We ran PET-OMAD-S (machine-learned potential) on zinc-blende CdS in No. 216 and found that its longitudinal speed of sound in a polycrystal is 4.116 km/s, its transverse speed of sound in a polycrystal is 1.849 km/s and its elastic Debye temperature is 213.1 K. As measured, CdS (P63mc) has a longitudinal speed of sound of 4.5 km/s (300 K) and a transverse speed of sound of 1.79 km/s. As measured, CdS (wurtzite, P63mc) has a Debye temperature of 219 K (0 K).
When antiperovskite Ca₃NSb (+1.6% uniaxial strain along [001]) is calculated with TASK, the calculated smallest direct gap is 1.371 eV.
When rock-salt AgBr is calculated with PBEsol, the bulk modulus is 52 GPa. In the lab, it shows a bulk modulus of 40.6 GPa.
When antifluorite Na₂S (+2% biaxial strain in the (001) plane) is calculated with GW (G0W0@PBE), the calculated band gap is 4.06 eV.
When wurtzite ZnS in P63mc is calculated with r2SCAN, the calculated band gap is 2.89 eV. Measurements on it find a band gap of 3.91 eV (2H, 2 K, gap at Gamma).
When SnAg in No. 164 (on the lattice of AgAl) is calculated with PBEsol (remark: doubtful), the phonon-limited resistivity at 300 K is 4.3 μΩ cm.
We ran PBE+D3(BJ) on CaF₂ in No. 225 (-2% biaxial strain in the (001) plane) and found that its hole mass (harmonic mean over directions) is 1.902 m_e, its energy relative to the unstrained cell is 7.050 meV/atom and its mean in-plane stress, positive in tension is -3.796 GPa.
When TiNbC2 in P4/mmm is calculated with LDA, the energy of formation is -0.83 eV/atom.
When CsO₃Cl in No. 160 is calculated with MS2, the volume is 20.1 Å³/atom. In the lab, it shows a volume of 19.67 Å³/atom (298 K, diffraction).
When Sc₂C in No. 166 (on the lattice of Y2C) is calculated with PBEsol, the resistivity times mean free path, ρλ (in the basal plane) is 11.09 10⁻¹⁶ Ω m² and the resistivity times mean free path, ρλ (along c) is 100.7 10⁻¹⁶ Ω m².
When rock-salt ZrC in Fm-3m (at 6 GPa) is calculated with PBEsol, the elastic constant C44 is 159.5 GPa, the Poisson's ratio (Hill average) is 0.218, the longitudinal speed of sound in a polycrystal is 8.532 km/s, the transverse speed of sound in a polycrystal is 5.124 km/s and the elastic Debye temperature is 728.3 K. In the lab, ZrC (Fm-3m) at ambient pressure shows a C44 of 160 GPa (roughly, at room temperature, from phonon dispersion curves), a longitudinal speed of sound of 8.24 km/s (298 K) and a Debye temperature of 700 K (from elastic constants, per gram-atom basis, average or preferred value). In the lab, ZrC (cubic, Fm-3m) at ambient pressure shows a Poisson's ratio of 0.196 (293 K, polycrystal average from single-crystal data).
When Cd3PbF8 in Pm-3m is calculated with PBEsol, the static permittivity is 10.9.
We ran PET-OMAD-S (machine-learned potential) on NbAs₂ in No. 12 (remark: without LO-TO splitting) and found that its top optical phonon is 276 cm-1. Experiment gives NbAs2 (C2/m) a highest zone-centre phonon of 300 cm⁻¹ (monoclinic, single crystal, 10 K, polarized Raman scattering).
We ran PBEsol on L12 Ni₃Ge (at 4 GPa) and found that its volume is 10.8 Å³/atom.
When Cd2ZnS3 in I-4m2 is calculated with PBEsol, the volume is 22.8 Å³/atom.
When ferroelectric LiNbO3 in R3c is calculated with PET-OMAD-S (machine-learned potential) (remark: without LO-TO splitting), the top optical phonon is 864 cm-1. In experiments on LiNbO3 (R-3), the highest zone-centre phonon is 738 cm⁻¹ (powder, Raman scattering).